Computed values

SrPbN2 in I-42d; DD-PBE0; computed smallest direct gap: 1.132 eV
In2Si2S3O3 in No. 1, uniaxial strain ε = -1% along [001]; TPSS; computed smallest direct gap: 2.021 eV
Sn3GeO8 in P-4m2, -2% biaxial strain in the (110) plane; HSE06; computed smallest direct gap: 3.550 eV
PtSeSO8 in Cm, +1.6% biaxial strain in the (010) plane, other dimensions held; HSE06+D3(BJ); computed smallest direct gap: 3.654 eV
lithium cyanamide in No. 166; MS0; computed smallest direct gap: 4.815 eV
Ga2BP3 in No. 119, at the lattice parameters of Al2BP3; LDA; computed smallest direct gap: 0.527 eV
ordered Sn0.125Si0.875 in No. 121, (001) in-plane biaxial strain of -3%; HSE06; computed smallest direct gap: 1.269 eV
ZrRuIrAl in No. 216; r²SCAN; computed smallest direct gap: 0.310 eV
B6AsP3Sb2 in P1; PBEsol+D3; computed smallest direct gap: 0.917 eV
Cs2TeCl2Br4 in I4/mmm; rMGGAC; computed smallest direct gap: 2.861 eV
ordered InP0.8Sb0.2 in No. 160; HISS; computed smallest direct gap: 0.227 eV
Sr6S5Se in No. 12; r²SCAN-L; computed smallest direct gap: 3.052 eV
Na3WO3F3 in R3; SOGGA11; computed smallest direct gap: 5.184 eV
Cs2AuCl in Cmcm; HSE12s; computed smallest direct gap: 0.771 eV
Hf2Zr2S3Se5 in P3m1, -1.5% biaxial strain in the (0001) plane; r²SCAN+SOC; computed smallest direct gap: 1.000 eV
RbGaF4 in No. 123; DD-RSH-CAM; computed smallest direct gap: 12.61 eV
NaRhTe2 in No. 160; WC (remark: doubtful: the gap is so narrow that the bands may be crossed or inverted); computed smallest direct gap: 0.486 eV
B1 magnesium telluride, pressure: 1 GPa; QSGW; computed smallest direct gap: 3.745 eV; vs expt.: MgTe (F-43m) at ambient pressure: band gap = 3.5 eV (quoted in the Experimental column of Table 1)
tellurium dioxide in No. 15; HSEsol; computed smallest direct gap: 4.340 eV; vs expt.: TeO2 (alpha-TeO2 (paratellurite), P41212): smallest direct gap = 3.79 eV (powder, diffuse reflectance spectroscopy)
CdZn5SSe5 in No. 8; HSE06; computed smallest direct gap: 2.389 eV
ScIn2N3 in No. 164, -2.25% (0001) biaxial strain, out-of-plane dimension fixed; r²SCAN; computed smallest direct gap: 1.831 eV
Ag2ZnSnS3Se in No. 1; PBEsol; computed smallest direct gap: 0.261 eV
In3AlAs3Sb in Pmm2; r²SCAN; computed smallest direct gap: 0.252 eV
ordered Cs0.5K0.5HS in No. 6, +2% (100) biaxial strain, out-of-plane dimension fixed; optB88-vdW; computed smallest direct gap: 2.794 eV
PbZnSe2 in No. 8; HSE06; computed smallest direct gap: 2.047 eV
NaLuO2 in No. 141, at the lattice parameters of NaYO2; LAK; computed smallest direct gap: 4.308 eV
chalcopyrite AgGaS2 in I-42d, -1.5% uniaxial strain along [001]; DD-r²SCANH; computed smallest direct gap: 2.661 eV; vs expt.: unstrained AgGaS2 (I-42d): band gap = 2.73 eV
Rb2LiIrF6 in No. 225; rev-vdW-DF2; computed smallest direct gap: 2.120 eV
h-BN in P63/mmc, +2.4% shear strain between [11-20] and [0001]; TASK; computed smallest direct gap: 6.192 eV; vs expt.: BN (hexagonal (h-BN), P63/mmc): smallest direct gap = 6.45 eV (film, doped, 300 K, photocurrent excitation spectroscopy)
ordered Mg0.5Hg0.5Te in No. 156; rev-vdW-DF2; computed smallest direct gap: 0.256 eV
Be2Zn2TeSe3 in Pm, -2% biaxial strain in the (100) plane; r²SCAN+SOC; computed smallest direct gap: 1.842 eV
In2Ga2AlSb5 in R3m; HISS+SOC; computed smallest direct gap: 0.272 eV